First-principles data

[GFN1-xTB (tight binding)] 3C-SiC (#216), +3% uniaxial deformation along [110]: hole mass (harmonic mean over directions) = 0.735 m_e, energy relative to the unstrained cell = 10.71 meV/atom, uniaxial stress, positive in tension = 10.06 GPa [experiment: unstrained SiC (3C, F-43m): hole mass 0.45 m_e]
[TPSS] ordered AlP₀.₅As₀.₅ (#216): hole mass (harmonic mean over directions) = 0.300 m_e
[LDA] LaBiSc₂O₆ (#164): energy of formation = -3.18 eV per atom
[PET-OMat-S (machine-learned potential)] fcc Fe (Fm-3m) (remark: not the ground state): shear modulus (Hill average) = 99.38 GPa, Young's modulus (Hill average) = 227.1 GPa, elastic constant C11 = 165.4 GPa, elastic constant C12 = 76.14 GPa, elastic constant C44 = 168.4 GPa, Poisson's ratio (Hill average) = 0.143 [experiment: Young's modulus 120 GPa (austenite (fcc), 1185 K, dynamic technique), C11 154 GPa (fcc, 1428 K), C12 122 GPa (γ (fcc), single crystal, 1428 K, adiabatic, approximate), C44 77 GPa (γ (fcc), single crystal, 1428 K, adiabatic, approximate); Fe (alpha, bcc, Im-3m): shear modulus 80.26 GPa; Fe (α, bcc, Im-3m): Poisson's ratio 0.29]
[PBEsol] CrMnSTe (#156): volume = 17.1 Å³ per atom
[r2SCAN] chalcopyrite CuGaSe₂ (#122), ε_biax = +1.2% in the (001) plane: lattice constant a = 5.678 Å, lattice constant c = 10.95 Å, density = 5.482 g/cm³, mean distance to the nearest neighbour = 2.425 Å, shortest distance from Ga to its first shell of neighbours = 2.438 Å, longest distance from Ga to its first shell of neighbours = 2.438 Å [experiment: unstrained CuGaSe2 (chalcopyrite, I-42d): a = 5.596, c = 11.004 Å, density 5.56 g/cm³]
[Stillinger-Weber (force field)] CdZnTeSe (#160), under +2.4% shear between [11̄00] and [0001]: energy relative to the unstrained cell = 1.279 meV/atom, shear stress = 0.604 GPa
[PBE] Cr₂Fe₂Ni (#42): density = 8.021 g/cm³, mean distance to the nearest neighbour = 2.443 Å, lattice constant a = 2.934 Å, lattice constant b = 3.914 Å, lattice constant c = 19.79 Å, mean distance from the Cr site to its 14 nearest neighbours = 2.618 Å
[rSCAN] BaC₂ (#139), cell parameters taken from SrC₂ (remark: without LO-TO splitting): top optical phonon = 1970 cm⁻¹
[revTPSS] AuAg9In2 (Cmmm): density of states within about 0.4 eV of the Fermi level = 0.292 states/eV per atom
[LDA] GeSi3 (C2/m) (remark: without LO-TO splitting): top optical phonon = 510 cm⁻¹ [experiment: Si0.75Ge0.25 (diamond-type random alloy, Fd-3m): highest zone-centre phonon 502 cm⁻¹ (film, 300 K, Raman scattering)]
[vdW-DF-C09] rock-salt SnAs: volume = 24.2 Å³ per atom